First-principles data

We ran LDA on Cs2TeO4 (cesium tellurate) in I4/mmm and found that its calculated minimum vertical band gap is 1.840 eV.
We ran r²SCAN+SOC on Pb2Sn2HgTe5 in Cm and found that its calculated minimum vertical band gap is 0.319 eV.
When K2MgGeTe4 in I-42m is calculated with LDA, the calculated minimum vertical band gap is 0.657 eV.
We ran SCAN+rVV10 on BeCd2O3 in Imm2 and found that its calculated minimum vertical band gap is 0.828 eV.
We ran PBEsol on B5N3PAs in Imm2 (external pressure of 4 GPa) (remark: doubtful: the gap is so narrow that the bands may be crossed or inverted) and found that its calculated minimum vertical band gap is 0.130 eV.
We ran HSE06 on BeAg2GeS4 in I-4 (strained +3.38% in shear between [110] and [001]) and found that its calculated minimum vertical band gap is 2.688 eV.
We ran vdW-DF2 on CsLaSe2 in P-3m1 (on the lattice of CsYSe2) and found that its calculated minimum vertical band gap is 2.222 eV.
When MgHg2Zn3Te6 in P3m1 (-3.6% uniaxial strain along [0001], other dimensions held) is calculated with vdW-DF3-opt1, the calculated minimum vertical band gap is 0.376 eV.
We ran HSE06 on CdB2GeO6 in R-3 and found that its calculated minimum vertical band gap is 5.813 eV.
When NaCa2AsO in P4/mmm is calculated with PBEsol, the calculated minimum vertical band gap is 0.835 eV.
When BAl4As4Sb in I-4m2 (+4.5% shear strain between [100] and [001]) is calculated with r²SCAN+SOC, the calculated minimum vertical band gap is 0.465 eV.
When Cd2PbS2Te in P3m1 is calculated with HSE06, the calculated minimum vertical band gap is 1.217 eV and the hole conductivity effective mass (directional harmonic mean) is 0.348 mₑ.
We ran MS0 on SrCa3Ge2O8 in Pm and found that its calculated minimum vertical band gap is 3.424 eV.
When Al0.5In0.5N (alloy, wurtzite, P63mc) is measured, the optical gap is 2.56 eV (film, sputtered on sapphire, degenerate n-type 10^20-10^21 cm-3, Burstein-Moss shifted). We ran HSE06 on InAlN2 in I-42d (ε_[001] = -0.5%, uniaxial) and found that its calculated minimum vertical band gap is 2.542 eV.
When BiGaO3 in Pcca ((010) plane strained biaxially by +0.75%) is calculated with HSE06, the calculated minimum vertical band gap is 3.135 eV.
When AlBP2 in R3m (external pressure of 3 GPa) is calculated with PBEsol+D3(BJ) (remark: doubtful: the gap is so narrow that the bands may be crossed or inverted), the calculated minimum vertical band gap is 1.467 eV.
When Ga2MoWO8F2 in P-4m2 (ε_[100] = +0.8%, uniaxial) is calculated with HSE06, the calculated minimum vertical band gap is 4.907 eV, the strain energy per atom is 0.461 meV/atom and the uniaxial stress (+ tensile, − compressive) is 1.424 GPa.
We ran HSE06 on Ruddlesden-Popper barium orthostannate in I4/mmm ((001) plane strained biaxially by +1.6%) and found that its calculated minimum vertical band gap is 4.609 eV.
When Rb2NaInBr4 in P2/m is calculated with HSE06, the calculated minimum vertical band gap is 3.792 eV.
When unstrained MoTe2 (P63/mmc) is measured, the smallest direct gap is 1.06 eV (spectroscopic ellipsometry). When 2H-MoTe2 in P63/mmc (+2.25% uniaxial strain along [1-100]) is calculated with r²SCAN+rVV10, the calculated minimum vertical band gap is 1.006 eV.
We ran B3PW91 on Al3PAsSb in C222 (-3% uniaxial strain along [010]) and found that its calculated minimum vertical band gap is 2.244 eV.
We ran LDA on LaScTa2O8 in C2 (ε_biax = -3% in the (100) plane, all other strains zero) and found that its calculated minimum vertical band gap is 3.717 eV.
When Cs2ZrBr5I in I4mm is calculated with HSE06, the calculated minimum vertical band gap is 3.456 eV.
When ScInO3 in R-3 is calculated with evGW0@PBEsol, the calculated minimum vertical band gap is 5.106 eV.
We ran B3LYP on Ca4AsSeSCl in I-4m2 (ε_[100] = -1%, uniaxial) and found that its calculated minimum vertical band gap is 2.645 eV.
We ran SCAN+rVV10 on ZnHgTi2O6 in R3 (+2.4% strain along [0001], no Poisson relaxation) and found that its calculated minimum vertical band gap is 2.757 eV.
When CaB2C2 in I4/mcm is calculated with rSCAN, the calculated minimum vertical band gap is 1.062 eV.
When MgZn5Se6 in P3m1 is calculated with HSE06, the calculated minimum vertical band gap is 2.515 eV.
We ran HISS+SOC on Sn3Si5GeC3 in Cm (-3% biaxial strain in the (001) plane) and found that its calculated minimum vertical band gap is 0.690 eV, its strain energy per atom is 30.32 meV/atom and its direction-averaged in-plane stress σip (positive for tension) is -9.476 GPa.
When TiFeCoAl in F-43m is calculated with HSE06, the calculated minimum vertical band gap is 1.423 eV.
We ran r2SCAN on Al3As2Bi in P3m1 and found that its calculated minimum vertical band gap is 0.425 eV.
When RbIrTe2 in P63/mmc (constrained to the CsIrTe2 lattice) is calculated with vdW-DF3-opt2, the calculated minimum vertical band gap is 0.780 eV.